Simulation summary

| Compound | Space group | System | Method | Result | expt. |
|---|---|---|---|---|---|
| WMo3S6Se2 | Pm | - | r²SCAN+D3(BJ) | lattice constant a 5.541 angstrom; lattice parameter b 3.203 angstrom; lattice parameter c 12.54 angstrom; ρ 6.133 g/cm3; average nearest-neighbor distance 2.419 angstrom; conventional-cell β 90.02 ° | - |
| Se2SnZn | I4/mcm | - | DFT-PBE | formation energy 0.0 eV per atom | - |
| zinc tungstate | P2/c | ε_biax = -2% in the (100) plane | PET-OMat-S+D3(BJ) (machine-learned potential) | mean atomic volume 11 Å^3/atom | unstrained ZnWO4 (P2/c): volume 11.03 Å³/atom (diffraction) |
| AlCu2O4Sc | C2/m | - | DFT-PBEsol | mean atomic volume 11 Å^3/atom | - |